Simulation summary

Compound  Symmetry  System  Theory  Remark  Result  experiment
MnPdGe  P-62m  on the lattice of TiPdGe  GGA-PBE  -  net magnetic moment μ 1.10 μ_B/atom  unstrained MnPdGe (P-62m): saturation moment per atom 1.167 μB (powder, 6 K, saturation magnetization)
Na₂V₂O₃F₂  C2/m  -  PBE+U  -  a 12.09 Å; unit cell dimension b 8.377 Å; lattice constant c 5.766 Å; cell angle beta (conventional cell) 92.10 degrees  -
Fe₂Ru₃Ni₃  Pmmm  under uniaxial strain of -2.4% in the [010] direction  GGA-PBE  -  net magnetic moment μ 0.79 μ_B/atom  -
V3GeTe5Se  Fmm2  +4.5% shear strain between [010] and [001]  PBE0  -  calculated band gap 1.32 eV  -
Ag₃SbO₄  P-43n  -  rSCAN  doubtful  near-Fermi-level density of states (DOS, window half-width ≈ 0.4 eV) 0.126 states/eV per atom  -
TlGaSeTe  Fmmm  under uniaxial strain of -0.8% in the [100] direction  PET-OMAD-S (machine-learned potential)  -  strain energy per atom 0.349 meV/atom; uniaxial tensile stress (negative in compression) -0.496 GPa  -
Ge₃Si₃N₈  R3  (0001) biaxial strain, ε = -0.5%  MACE-MPA-0 (machine-learned potential)  -  strain energy per atom 0.779 meV/atom; mean in-plane stress (negative in compression) -2.379 GPa  -
zinc-blende CdS  -  under uniaxial strain of +1.5% in the [111] direction  RPBE  -  volume per atom 27.3 Å³/atom  unstrained CdS (F-43m): volume 24.81 Å³/atom (diffraction)
Cs₂BiSbO₄  P1  -  GGA-PBEsol  -  volume per atom 23.7 Å³/atom  -
HfWO5  Amm2  -  MACE-MPA-0 (machine-learned potential)  without LO-TO splitting  highest optical phonon frequency at Γ 833 cm^-1  -
Re₂WMoO₁₂  P4mm  (001) biaxial strain, ε = +1.6%  CHGNet 0.3.0 (machine-learned potential)  -  strain energy per atom 10.68 meV/atom; mean in-plane stress (negative in compression) 7.543 GPa  -
rutile SnO₂  P4₂/mnm  (001) biaxial strain, ε = -3%  PET-OMat-S (machine-learned potential)  -  lowest optical phonon frequency at Γ (imaginary shown as negative) 58.18 cm^-1  -